[r2SCAN+SOC] Nb2GaC MAX phase [P63/mmc], -1% uniaxial strain along [0001]: volume = 14 Å³ per atom
[GGA-PBEsol] ordered In0.8Ga0.2Sb [I-4], +6.75% shear, axes [001] and [100]: mean distance to the nearest neighbour = 2.727 Å, shortest distance from In to its first shell of neighbours = 2.792 Å, longest distance from In to its first shell of neighbours = 2.854 Å
[LDA (VWN)] Pd4NiCuGa2 [P4/mmm]: density of states within about 0.2 eV of the Fermi level = 0.445 states/eV per atom
[GGA-PBEsol] Sc3Rh4Zn [R-3m]: volume = 15 Å³ per atom
[optB88-vdW] PbHOBr [P63mc]: elastic constant C33 = 64.96 GPa, elastic constant C44 = 10.64 GPa, Poisson's ratio (Hill average) = 0.380, longitudinal speed of sound in a polycrystal = 2.962 km/s, transverse speed of sound in a polycrystal = 1.304 km/s, elastic Debye temperature = 159.7 K
[HSE] Zn5CdSiO8 [Immm]: calculated band gap = 2.4 eV
[HSE06+D3] C6H5NO2 [P-1], pressurized to 0.5 GPa: calculated smallest direct gap = 4.456 eV
[PET-OMat-S (machine-learned potential)] CoPtNi2 [I-4m2]: formation energy = -0.1 eV per atom
[HSE06+D3(BJ)] TaWSSe3 [P-3m1], at 6 GPa: volume = 18 Å³ per atom
[PET-OMat-S+D3(BJ) (machine-learned potential)] C15H10O2 [P-1]: volume = 9 Å³ per atom; vs expt.: volume 9.78 Å³/atom (296 K, diffraction)
[SCAN0] SrPbMgH6 [P3m1], +2.4% shear strain between [0001] and [1-100]: calculated band gap = 3.0 eV
[HSE] BaSeF6 [C2]: calculated band gap = 5.8 eV
[GGA-PBEsol] In2Ga3Al2P7 [R3m], under uniaxial strain of +1.5% in the [1-100] direction, other dimensions fixed: calculated smallest direct gap = 0.935 eV
[r²SCAN] Co2LiSi [Fm-3m]: volume = 10 Å³ per atom
[SevenNet-l3i5 (machine-learned potential)] Pb2SnMgTe4 [C2/m]: volume = 33 Å³ per atom
[GGA-PBEsol] InMnGaF6 [P312]: hole mass (harmonic mean over directions) = 3.207 m_e, largest spin moment on one atom = 4.550 μB, magnetocrystalline anisotropy (positive for an easy axis) = 0.001 meV/atom, magnetocrystalline anisotropy per volume (positive for an easy axis) = 0.012 MJ/m³, orbital moment of the most magnetic element = 0.001 μB
[r²SCAN] MoCo2NiSi5 [Cm]: density of states within about 0.2 eV of the Fermi level = 0.090 states/eV per atom
[GGA-PBEsol] CaSO [Imm2]: volume = 18 Å³ per atom
[GGA-PBEsol] VZr2TaSi4 [Pmmm], pressurized to 12 GPa: calculated band gap = 0.0 eV
[MACE-MPA-0 (machine-learned potential)] Ti4Au3 [I4/mmm]: formation energy = -0.4 eV per atom
[OFR2] TiSn [I4/mmm]: calculated band gap = 0.0 eV
[HSE] PbZrSi2O7 [C2]: mean distance from the Pb site to its 4 nearest neighbours = 2.435 Å
[GGA-PBEsol] La3LuTe2SeS [Pm]: volume = 28 Å³ per atom
[OFR2] Mn2Cu9Sb [P4/mmm], pressurized to 3 GPa: volume = 13 Å³ per atom